Computed values

| Formula | Space group | Case | observed | Method | Result |
|---|---|---|---|---|---|
| C8H4Cr2O8P2 | Cmce, no. 64 | - | volume = 14.39 Å³/atom (123 K, diffraction) | LDA+U | volume 12 Å³/atom |
| CsCaClBr2 | Cmcm, no. 63 | - | - | DFT-PBEsol | density 3.659 g/cm³; mean distance to the nearest neighbour 2.941 Å; lattice constant a 4.291 Å; lattice constant b 15.02 Å; lattice constant c 10.37 Å; mean distance from the Cs site to its 8 nearest neighbours 3.564 Å |
| fluorite-type platinum dialuminide | - | - | - | MACE-MPA-0 (machine-learned potential) | shear modulus (Hill average) 36.96 GPa; Young's modulus (Hill average) 100.3 GPa; elastic constant C11 152.6 GPa; elastic constant C12 99.71 GPa; elastic constant C44 46.23 GPa; Poisson's ratio (Hill average) 0.357 |
| C13P2 | R-3m | - | - | PET-MAD-S 1.6 (machine-learned potential) | elastic constant C44 214.5 GPa; Poisson's ratio (Hill average) 0.184; longitudinal speed of sound in a polycrystal 14.69 km/s; transverse speed of sound in a polycrystal 9.140 km/s; elastic Debye temperature 1562 K |
| Mo3Pt5 | P4/mmm, no. 123 | - | - | hybrid DFT (HSE06) | formation energy -0.4 eV/atom |
| MgBe3Se4 | P-43m, no. 215 | +1.5% biaxial strain in the (001) plane | - | GFN1-xTB (tight binding) | energy relative to the unstrained cell 3.275 meV/atom; mean in-plane stress, positive in tension 1.830 GPa |
| Al5P2As3 | I-4m2, no. 119 | at 4 GPa | - | GFN1-xTB (tight binding) | volume 20 Å³/atom |
| PbCdF4 | P4/mmm, no. 123 | - | - | hybrid DFT (HSE06) | volume 15 Å³/atom |